Simulation summary

Compound	Symmetry	Case	Theory	Result	experiment
MgZn₂S₂Se	Imm2	lattice parameters set to CdZn₂S₂Se values	HSE06 hybrid DFT	calculated minimum direct energy gap 3.048 eV	-
fluorite-type MgF₂	-	-	PBEsol+D3(BJ)	calculated minimum direct energy gap 7.074 eV	MgF2 (P42/mnm): optical gap = 11.8 eV (single crystal, approximate one-photon absorption edge)
Mg₂Hg₃Zn₃Se₈	P3m1	lattice parameters set to Mg₂Hg₃Zn₃S₈ values	r2SCAN+D3(BJ)	calculated minimum direct energy gap 0.559 eV	-
LaCN2Cl	P21/m	-	r2SCAN+rVV10	calculated minimum direct energy gap 3.973 eV	-
SnI₂	R3̄m	-	DFT-LDA	calculated minimum direct energy gap 1.447 eV	SnI2 (layered 2H-PbI2 type (1T) monolayer, P-3m1): band gap = 2.94 eV (monolayer, film, scanning tunnelling spectroscopy)
MgSiO3 post-perovskite	Cmcm	+2% uniaxial strain along [010], other dimensions held	HSE06 hybrid DFT	calculated minimum direct energy gap 6.783 eV	unstrained MgSiO3 (enstatite, Pbca): band gap = 8.8 eV (300 K, normal-incidence specular reflectance)
Zr₂PbGeS₆Se₂	Cm	at 4.5 GPa	PBEsol0	calculated minimum direct energy gap 1.765 eV	-
rutile-type CaBr₂	-	-	HSE06 hybrid DFT	calculated minimum direct energy gap 5.707 eV	-
Ba₂GaNbO₆	Fm3̄m	+3% (111) biaxial strain	r2SCAN meta-GGA	calculated minimum direct energy gap 3.497 eV	-
TiIrMgAl	F4̄3m	-	evGW@r2SCAN	calculated minimum direct energy gap 1.674 eV	-
In₄AlP₄Sb	R3m	-	r2SCAN50	calculated minimum direct energy gap 2.195 eV	-
Li₂AgIrCl₆	P3̄m1	-	HSE06 hybrid DFT	calculated minimum direct energy gap 3.556 eV	-
GaAl₆As₇	R3m	-	HSE06 hybrid DFT	calculated minimum direct energy gap 2.235 eV; hole conductivity effective mass (directional harmonic mean) 0.258 m_e	-
InGa₂Sb₃	C222	-	HSE06 hybrid DFT	calculated minimum direct energy gap 0.420 eV; hole conductivity effective mass (directional harmonic mean) 0.063 m_e	-
TeO2	Fdd2	-	HSE06 hybrid DFT	calculated minimum direct energy gap 5.270 eV	TeO2 (alpha-TeO2 (paratellurite), P41212): smallest direct gap = 3.79 eV (powder, diffuse reflectance spectroscopy)
Ba3P2O8	R-3m	-	HSE06 hybrid DFT	calculated minimum direct energy gap 7.027 eV	-
LuTaS4	C2/c	+0.5% uniaxial strain along [001]	HSE12+SOC	calculated minimum direct energy gap 1.692 eV; strain energy 0.224 meV atom⁻¹; stress along the uniaxial loading direction (positive for tension) 0.684 GPa	-
chalcopyrite ZnGeP2	I-42d	+1.12% shear strain between [100] and [001]	HSE06 hybrid DFT	calculated minimum direct energy gap 2.043 eV	unstrained ZnGeP2 (chalcopyrite, I-42d): smallest direct gap = 2.37 eV (298 K)
Hg₃Zn₅S₅Se₃	P3m1	-	sX-LDA	calculated minimum direct energy gap 0.481 eV	-
Sc2GaAlN4	P2/m	-	HSE06 hybrid DFT	calculated minimum direct energy gap 2.269 eV	-
gamma-Ge₃N₄	-	+2% [001] uniaxial strain	r2SCAN meta-GGA	calculated minimum direct energy gap 2.524 eV	-
AgCuAl₂O₄	P6̄m2	-1% (0001) biaxial strain	HSE06 hybrid DFT	calculated minimum direct energy gap 3.560 eV	-
HfZrGe₂O₈	I4̄m2	-	vdW-DF-cx	calculated minimum direct energy gap 4.417 eV	-
bct Si	I4/mmm	+0.75% [001] uniaxial strain	r2SCAN meta-GGA	calculated minimum direct energy gap 0.459 eV	unstrained Si (phase not stated): smallest direct gap = 3.4 eV (4 K)